Simulation summary

Compound & Space group & Case & measured & Theory & Remark & Result \\
\hline
tetragonal FeCo$_{2}$ & I4/mmm, no. 139 & - & - & PBEsol & - & density of states within about 0.2 eV of the Fermi energy 0.809 states/eV per atom; ⟨v$_{F}$⟩ 3.674 10⁵ m/s; spin polarization near the Fermi level -43.52 %; maximum local spin moment 2.459 μ_B \\
cubic ordered Zr$_{0.25}$Ti$_{0.75}$N & Pm-3m, no. 221 & [001] axis strained uniaxially by +2% & - & LDA (VWN) & - & density of states within about 0.2 eV of the Fermi energy 0.422 states/eV per atom \\
orthorhombic Pt$_{2}$GaSb & Pmn2$_{1}$, no. 31 & (001) in-plane biaxial strain of +2.4%, no out-of-plane cell relaxation & - & TPSS & - & density of states within about 0.2 eV of the Fermi energy 0.272 states/eV per atom \\
hexagonal Ir$_{2}$Cu$_{3}$Al$_{3}$ & P-6m2, no. 187 & P = 6 GPa & - & PBE & - & density of states within about 0.2 eV of the Fermi energy 0.403 states/eV per atom \\
orthorhombic AlMo & Cmmm, no. 65 & - & - & PBE & - & density of states within about 0.2 eV of the Fermi energy 0.590 states/eV per atom \\
TiWO5 & Amm2 & - & - & SCAN & - & density of states within about 0.2 eV of the Fermi energy 0.069 states/eV per atom \\
tetragonal TaVRu$_{2}$ & P4/mmm, no. 123 & (001) in-plane biaxial strain of -2.25%, no out-of-plane cell relaxation & - & LDA & - & density of states within about 0.2 eV of the Fermi energy 0.893 states/eV per atom; ⟨v$_{F}$⟩ 3.840 10⁵ m/s \\
body-centered cubic rubidium & - & - & - & PBE & - & density of states within about 0.2 eV of the Fermi energy 0.903 states/eV per atom; ⟨v$_{F}$⟩ 7.339 10⁵ m/s \\
orthorhombic HfWSbP & Imm2, no. 44 & -1.2% isotropic strain within the (001) plane & - & PBEsol & - & density of states within about 0.2 eV of the Fermi energy 0.162 states/eV per atom \\
TiSnS3Se & - & sheet, +1% biaxial strain in its plane & - & LDA & - & density of states within about 0.2 eV of the Fermi energy 0.194 states/eV per atom; ΔE vs. the undeformed cell 1.433 meV/atom; average in-plane stress (tensile positive) 0.838 N/m \\
monoclinic PtPdNi$_{2}$Si$_{4}$ & Pm, no. 6 & +1% isotropic strain within the (010) plane & - & PW91 & - & density of states within about 0.2 eV of the Fermi energy 0.350 states/eV per atom; ΔE vs. the undeformed cell 1.541 meV/atom; average in-plane stress (tensile positive) 1.718 GPa \\
hcp tin & P6$_{3}$/mmc, no. 194 & - & - & r²SCAN & - & density of states within about 0.2 eV of the Fermi energy 0.495 states/eV per atom \\
cubic AgNi$_{2}$Al & F-43m, no. 216 & P = 12 GPa & - & optB88-vdW & - & density of states within about 0.2 eV of the Fermi energy 0.528 states/eV per atom; ⟨v$_{F}$⟩ 6.070 10⁵ m/s \\
Rb2AgMnF6 & Fm-3m & -0.8% uniaxial strain along [111] & - & PBEsol & - & density of states within about 0.2 eV of the Fermi energy 0.213 states/eV per atom; spin polarization near the Fermi level 100 %; maximum local spin moment 3.334 μ_B; ΔE vs. the undeformed cell 0.141 meV/atom; axial stress under uniaxial loading (tensile positive) -0.323 GPa \\
cubic palladium & Fm-3m, no. 225 & - & shear modulus 44.1 GPa (polycrystal, 293 K), Young's modulus 115 GPa (fcc, 293 K, static), C11 227.1 GPa (single crystal, 300 K), C12 176.1 GPa (fcc) & PBEsol & - & density of states within about 0.2 eV of the Fermi energy 2.123 states/eV per atom; ⟨v$_{F}$⟩ 2.968 10⁵ m/s; VRH shear modulus G 56.80 GPa; isotropic Young's modulus in the Voigt–Reuss–Hill (VRH) scheme 155.9 GPa; elastic stiffness constant C$_{11}$ 246.5 GPa; elastic stiffness constant C$_{12}$ 183.1 GPa \\
NiAg & R-3m & - & - & PBE & doubtful & density of states within about 0.2 eV of the Fermi energy 1.044 states/eV per atom; spin polarization near the Fermi level -44.34 % \\
rhombohedral TiCo & R-3m, no. 166 & - & - & LDA & - & density of states within about 0.2 eV of the Fermi energy 0.958 states/eV per atom; ⟨v$_{F}$⟩ 3.995 10⁵ m/s; relative energy E$_{rel}$ (reference: P-6m2 structure) -52.20 meV/atom \\
cubic TmNiAs & F-43m, no. 216 & - & - & PBEsol & - & density of states within about 0.2 eV of the Fermi energy 3.095 states/eV per atom; ⟨v$_{F}$⟩ 0.559 10⁵ m/s; spin polarization near the Fermi level -90.90 %; maximum local spin moment 1.526 μ_B \\
trigonal ZrSi$_{2}$CGe$_{2}$ & P3m1, no. 156 & - & - & PBE & - & density of states within about 0.2 eV of the Fermi energy 0.466 states/eV per atom \\
trigonal ordered W$_{0.5}$Mo$_{0.5}$N & P3m1, no. 156 & - & - & PBE & - & density of states within about 0.2 eV of the Fermi energy 0.352 states/eV per atom \\
orthorhombic ordered Zr$_{0.5}$Hf$_{0.5}$N & Pmmn, no. 59 & - & - & WC & - & density of states within about 0.2 eV of the Fermi energy 0.313 states/eV per atom \\
Cr2CoTl & Fm-3m & - & - & PBE & doubtful & density of states within about 0.2 eV of the Fermi energy 1.298 states/eV per atom \\
hexagonal close-packed ruthenium & - & (11-20) in-plane biaxial strain of -3.6%, no out-of-plane cell relaxation & - & PBEsol & - & density of states within about 0.2 eV of the Fermi energy 0.706 states/eV per atom; ⟨v$_{F}$⟩ 7.197 10⁵ m/s; ΔE vs. the undeformed cell 105.7 meV/atom; average in-plane stress (tensile positive) -38.24 GPa \\
rhombohedral TiCu & R-3m, no. 166 & - & - & PBEsol & - & density of states within about 0.2 eV of the Fermi energy 1.088 states/eV per atom; ⟨v$_{F}$⟩ 3.459 10⁵ m/s \\